PET-MAD-S 1.6 (machine-learned potential) predicts that InGeSb (P6₃mc, no. 186) (remark: without LO-TO splitting) has a highest Γ-point phonon frequency of 175 1/cm.
r²SCAN predicts that Ta2CuAl (I4/mmm) has an E_f of -0.1 eV/atom.
rev-vdW-DF2 gives MoPt2-type VPt₂ (Immm, no. 71) (ε_biax = -2.25% in the (010) plane, all other strains zero) a calculated E_gap of 0.0 eV.
r²SCAN gives Ba3SrAg4S6 (Cm) a lowest optical-branch frequency at the BZ center (negative for an imaginary mode) of 38.82 1/cm.
r²SCAN gives CsH₂P (Cm, no. 8) a calculated Eg^dir of 2.300 eV.
rVV10 gives C5Sb4 (R3c) a cell volume per atom of 18 Å³/atom.
PET-MAD-S 1.6 (machine-learned potential) gives SiC (Imm2, no. 44) (external pressure of 16 GPa) a lowest optical-branch frequency at the BZ center (negative for an imaginary mode) of 336.4 1/cm.
r²SCAN predicts that ZnAl₃ intermetallic (P6̄m2, no. 187) has a unit-cell edge length a of 2.803 Å, a lattice constant c of 9.219 Å, a D_calc of 3.873 g/cc and a mean nearest-neighbour distance of 2.784 Å.
HSE06 gives Zr₄PtZn intermetallic (Cmmm, no. 65) an electronic DOS in a window of about ±0.2 eV centered on the Fermi energy of 0.517 states/eV per atom, a Hill-averaged shear modulus GH of 46.83 GPa, a VRH-averaged elastic modulus E of 125.1 GPa, a polycrystalline Poisson's ratio ν (Hill average) of 0.336, a polycrystalline longitudinal elastic wave velocity vl of 4.705 km/s and a speed of sound (shear waves, polycrystal) of 2.341 km/s.
CAM-B3LYP predicts that zinc-blende BeSe ((111)-plane biaxial strain: +2.4%) has a lowest optical-branch frequency at the BZ center (negative for an imaginary mode) of 468.2 1/cm.
PET-OMAD-S (machine-learned potential) predicts that CrB-type NbB (Cmcm, no. 63) (+3% shear deformation between [001] and [010]) has an E(ε) − E(0) of 4.958 meV atom⁻¹ and a shear component of the stress tensor of 4.688 GPa.
Stillinger-Weber (force field) predicts that Cd₅S₄Se (R3m, no. 160) has a lowest optical-branch frequency at the BZ center (negative for an imaginary mode) of 49.36 1/cm.
PBEsol gives La2NiCuGe2 (P-6m2) an incompressibility of 90 GPa.
Stillinger-Weber (force field) gives Cd4HgS4Te (Imm2) (+2% biaxial strain in the (001) plane, other dimensions held) a lowest optical-branch frequency at the BZ center (negative for an imaginary mode) of 49.93 1/cm.
MN12-SX predicts that Mg₂SSe (P4̄m2, no. 115) (keeping the Pt₂SSe lattice) has a calculated Eg^dir of 0.660 eV.
rVV10 gives V₂Se₂BrCl (Pm, no. 6) a Γ-point frequency of the computational cell's topmost phonon branch of 317.5 1/cm and a maximum site-projected spin moment of 1.887 Bohr magnetons.
PET-OMat-S (machine-learned potential) gives CuFeS₂ (copper iron sulfide) (C2, no. 5) a cell volume per atom of 18 Å³/atom. Experimentally, CuFeS2 (I-42d) has a volume of 18.22 Å³/atom (diffraction).
PET-MAD-S 1.6 (machine-learned potential) gives CsNbCl₆ (cesium niobium chloride) (R3̄, no. 148) an incompressibility of 11 GPa.
PBEsol gives Rb₂Na₂HgP₂ (rubidium sodium mercury phosphide) (R3̄m, no. 166) an incompressibility of 18 GPa.
DD-PBE0 gives LiCuHfBr6 (R3) (+2.25% shear strain between [1-100] and [0001]) a calculated Eg^dir of 4.200 eV.
PBEsol predicts that SrCu₂Al₃ intermetallic (P6/mmm, no. 191) has a cell volume per atom of 18 Å³/atom.
PET-OMat-S (machine-learned potential) predicts that CdHg₃SSe₂Te (Cm, no. 8) has a Hill-averaged shear modulus GH of 13.71 GPa, a VRH-averaged elastic modulus E of 36.97 GPa, a Γ-point frequency of the computational cell's topmost phonon branch of 233.6 1/cm, an energy of mixing ΔE_mix (reference states: Cd₄SSe₂Te and Hg₄SSe₂Te, both in space group I4̄2m) of 3.339 meV atom⁻¹, a polycrystalline Poisson's ratio ν (Hill average) of 0.349 and a polycrystalline longitudinal elastic wave velocity vl of 2.924 km/s.
LDA (VWN) predicts that rock-salt TaC (Fm-3m) (-0.5% biaxial strain in the (110) plane) has an electronic DOS in a window of about ±0.2 eV centered on the Fermi energy of 0.315 states/eV per atom and a ⟨vF⟩ of 9.413 10⁵ m/s.
PBEsol gives W₂Ru₃PtNi₂ intermetallic (Fmmm, no. 69) a cell volume per atom of 13 Å³/atom.
HSE06 gives Si₂CGe (P4̄m2, no. 115) a calculated Eg^dir of 0.398 eV.
MACE-MPA-0 (machine-learned potential) gives Rb2Li2ThO4 (C2/m) (+1.5% biaxial strain in the (010) plane) a cell volume per atom of 17 Å³/atom.
HSE06 predicts that Zr2VCr (R-3m) (remark: doubtful) has a Γ-point frequency of the computational cell's topmost phonon branch of 211.4 1/cm.
r2SCAN+SOC gives Au3Ag4 (Immm) (+3.6% uniaxial strain along [010]) a cell volume per atom of 17 Å³/atom.
PET-MAD-S 1.6+D3(BJ) (machine-learned potential) gives ZnMoN₂ (zinc molybdenum nitride) (P6₃/mmc, no. 194) (remark: without LO-TO splitting) a highest Γ-point phonon frequency of 752 1/cm.
DD-r2SCANH predicts that LaY3In4O12 (Pm) has a calculated E_gap of 5.3 eV.
PBEsol gives LaCdSi (lanthanum cadmium silicide) (Cmcm, no. 63) a cell volume per atom of 24 Å³/atom.
r²SCAN gives ZrTi₃B₄ (zirconium titanium boride) (Pmm2, no. 25) a cell volume per atom of 11 Å³/atom.